compound  symmetry  case  method  result  experiment
La3RhAu5In3  No. 156  -  r2SCAN  ΔEf -0.73 eV atom⁻¹  -
TiMoC2  No. 194  -  r2SCAN  ΔEf -0.63 eV atom⁻¹  -
SnGeSbP  No. 99  -  r2SCAN  bandwidth of hyperbolic dispersion 0.31 eV; metric chroma (C*) 2; lightness L* 85; CIELAB red–green component -1; color coordinate b* -2; minimum ħω_p over polarizations 3.89 eV  -
hexagonal GST124  No. 166  -  HSE06  calculated Eg (direct) 0.59 eV  -
Zr4N3Cl2  No. 164  -  r2SCAN+D4  ΔEf -1.98 eV atom⁻¹  -
HgCdZn2Te4  No. 121  temperature: 300  Boltzmann equation in PET-MAD, on a structure that the potential relaxed and DFT didn't  off-diagonal fraction κOD/κL at 300 K (phonon Boltzmann transport, MLFF) 3.14 %; fraction of the scattering of heat-carrying phonons arising from four-phonon (4ph) processes at 300 K in a Boltzmann transport calculation with a machine learning interatomic potential (MLIP) 21.5 %; mean free path above which phonons carry half of the heat at 300 K (Boltzmann transport, machine-learned potential) 64.4 nm; lattice thermal conductivity along the a axis at 300 K from the Boltzmann transport equation with a machine learning interatomic potential 2.67 W/(m·K); lattice contribution to the thermal conductivity along b at 300 K (Boltzmann transport, ML interatomic potential) 2.67 W/(m·K); lattice thermal conductivity κL in the c direction at 300 K from the phonon BTE with a machine learning interatomic potential 1.91 W/(m·K)  -
Cs8AuIn8Ga3  No. 167  -  r2SCAN  bulk modulus 12 GPa  -
Hg2Ni3TeO8  C2/m  -  r2SCAN+U  largest atomic magnetic moment 1.69 Bohr magnetons; magnetisation μ0M 0.00 T; energy of the lowest non-ferromagnetic order relative to the ferromagnetic state -4 meV per magnetic atom  -
ZnSi2  P63/mmc  (10-15) surface  r2SCAN+D4  surface energy 0.73 J/m2  -
AcCd2  P6/mmm  -  r2SCAN  ΔEf -0.38 eV atom⁻¹  -
alpha-lithium aluminate  -  -  DD-RSH-CAM  offset of the lowest direct gap above the band gap calculated with DD-RSH-CAM 0.08 eV  -
CaAg6  I4/mmm  -  phonons alone in r2SCAN, at 300 K  electron mean free path λ (300 K) 20.1 nm  -
Cu3Ga3Al  P-3m1  -  r2SCAN  total magnetic moment per atom 0.00 μB/atom  -
NaN3 (sodium azide)  No. 58  -  r2SCAN  ρ_calc 1.95 g/cc; formation energy with respect to competing phases 10 meV per atom; cohesion energy 3.98 eV atom⁻¹  NaN3 (hexagonal, R-3m): density 1.846 g/cm³ (293 K)
Ra3GaN3  No. 176  -  r2SCAN  ΔEf -0.52 eV atom⁻¹  -
Cu3TiTe3I  No. 160  temperature: 300  r2SCAN+rVV10  lattice thermal conductivity along the most conductive direction at 300 K (BTE, r2SCAN) 3.72 W/(m·K); lattice contribution to the thermal conductivity at 300 K (directional average, single isotope per element, r2SCAN + BTE) 3.30 W/(m·K); relative weight of four-phonon processes in the scattering of heat-conducting phonons at 300 K (r2SCAN Boltzmann transport) 10.3 %; cutoff MFP giving half of the total lattice thermal conductivity at 300 K by the BTE with the r2SCAN meta-GGA 58.7 nm; a-axis lattice thermal conductivity at 300 K (r2SCAN, phonon BTE) 3.03 W/(m·K); κph(300 K) parallel to b from the Peierls–Boltzmann equation at the r²SCAN level 3.03 W/(m·K)  -
Ba3CdCo2O6  No. 5  -  r2SCAN+U  total magnetic moment per atom 0.00 μB/atom  -
CuBe2BS4  No. 82  -  HSEsol  calculated bandgap 2.95 eV  -
NbC8  P6/mmm  -  PBEsol  volume 9.1 A^3/atom  -
Cs2Cd5Sb4  No. 63  -  r2SCAN+rVV10  volume 32.0 A^3/atom  -
SrWON2  No. 38  -  rev-vdW-DF2  total magnetic moment per atom 0.00 μB/atom  -
Hg3InS4  I-42m  -  r2SCAN  r2SCAN resistivity of a square wire of width 8 nm at 300 K 100.2 μΩ cm  -
wurtzite BeTe  P63mc  -  HSE06  ω_max(Γ) in HSE06 without LO-TO splitting 512 cm-1; HSE06-calculated scattering efficiency S of the strongest Raman band above 50 cm⁻¹ 245.4 10⁻⁹ per cm and steradian; HSE06 Raman efficiency summed over all non-longitudinal modes above 50 cm⁻¹ 641.3 10⁻⁹ per cm and steradian; integrated intensity of the strongest Raman mode normalized to the total spectral area, calculated with HSE06 38 %  BeTe (F-43m): highest zone-centre phonon 461 cm⁻¹ (film, Raman scattering)
zincblende cobalt mononitride  -  -  r2SCAN+rVV10  ρ_calc 6.36 g/cc; formation energy with respect to competing phases 89 meV per atom; cohesion energy 4.83 eV atom⁻¹; density of states at the Fermi level 0.47 per eV per atom  -